1. Ba2TiMoO6 in P4/mmm, No. 123: GGA-PBEsol density of states N(E) averaged over approximately E_F ± 0.4 eV 0.249 states/eV per atom
2. ordered HgTe0.75Se0.25 in P-43m, No. 215: PET-MAD-S 1.6+D3(BJ) (machine-learned potential) volume per atom 33 Å³/atom
3. AuInSn (0001) in R-3m, No. 166, slab thickness = 22.9 Å: GGA-PBEsol density of states N(E) averaged over approximately E_F ± 0.2 eV 0.401 states/eV per atom
4. ordered Hf0.5Ti0.5S2 in P2/m, No. 10, two-dimensional crystal, 2 layers thick: PBE+D3(BJ) theoretical electronic band gap 0.3 eV
5. TiTaSi4 in P2_1/m, No. 11: PET-MAD-S 1.6 (machine-learned potential) formation enthalpy -0.4 eV atom⁻¹
6. GeSb2Te4, neutral Te vacancy (next to 6 Sb) in a sheet, 28-site supercell: GGA-PBE (remark: doubtful) IP 4.6 eV
7. Gd4LuSc3O12 in P-1, No. 2: HSE06 highest spin magnetic moment among all atomic sites 6.867 μ_B
8. In2PBr in Pmn21, (100) surface, 6.2 Å film: RPBE IP 4.5 eV
9. In2GaS4 in P3m1, neutral In vacancy (4-fold site), 28-atom cell: LDA (remark: doubtful) density of states N(E) averaged over approximately E_F ± 0.4 eV 0.118 states/eV per atom
10. SiGeCO6 in P2, No. 3: GGA-PBE electron effective mass 0.67 m_0
11. ordered RuGe0.5Si0.5 (100) in P2_1, No. 4, slab thickness = 9.5 Å: vdW-DF-cx workfunction 4.6 eV
12. TiAl (11-20) in P-6m2, No. 187, slab thickness = 7.1 Å: GGA-PBEsol mean nearest-neighbor separation 2.713 Å, separation of the film's two opposite outermost atomic planes 5.476 Å, min. internuclear distance 2.678 Å
13. BiSbTe3, sheet, under +3% of biaxial strain in its plane: LDA IP 5.5 eV
14. PdSe in P4_2/mmc, No. 131: GGA-PBEsol unit-cell parameter a 3.654 Å, length of lattice vector c 6.412 Å, density 7.194 g cm⁻³, mean nearest-neighbor separation 2.430 Å, avg. distance from Se to its 4 NNs 2.430 Å; vs measured: PdSe (P42/m): density 7.8 g/cm³
15. layered LiTiO2: GGA-PBEsol unit-cell parameter a 2.878 Å, length of lattice vector c 14.82 Å
16. Sn5ZnO6 in Pm, No. 6: HSE06@PBE theoretical minimum direct energy gap 2.292 eV
17. K8SnPbI12 in P2/m, No. 10: GGA-PBE hole effective mass (harmonic mean over directions) 2.064 m_0
18. rutile-type RuO2 (001), slab thickness = 6.2 Å: GGA-PBEsol mean nearest-neighbor separation 1.855 Å, separation of the film's two opposite outermost atomic planes 4.527 Å, min. internuclear distance 1.821 Å
19. Ti2HfCN2 in I4/mmm, No. 139: r²SCAN+rVV10 density of states N(E) averaged over approximately E_F ± 0.4 eV 0.354 states/eV per atom
20. ZrAsPS6 in Pm, No. 6: r²SCAN static k value 10
21. Cu3Au-type Ni3Mn (111), slab thickness = 8.1 Å: PW91 density of states N(E) averaged over approximately E_F ± 0.2 eV 1.028 states/eV per atom, spin polarization near the Fermi level -21.04 %, highest spin magnetic moment among all atomic sites 3.756 μ_B
22. TiMoN2 in P-6m2, (11-20) surface, 7.1 Å film: LDA mean nearest-neighbor separation 2.014 Å, separation of the film's two opposite outermost atomic planes 5.682 Å, min. internuclear distance 1.923 Å
23. Ge2SeTe in Cm: SevenNet-l3i5 (machine-learned potential) incompressibility 30 GPa; vs measured: Ge2SeTe (alloy, R3m): bulk modulus 43 GPa (synchrotron powder XRD in a diamond anvil cell)
24. Y2Al3N5 in R-3m, No. 166, neutral Y vacancy, 40-atom supercell, referenced to the pure elements: GGA-PBEsol defect formation energy 7.2 eV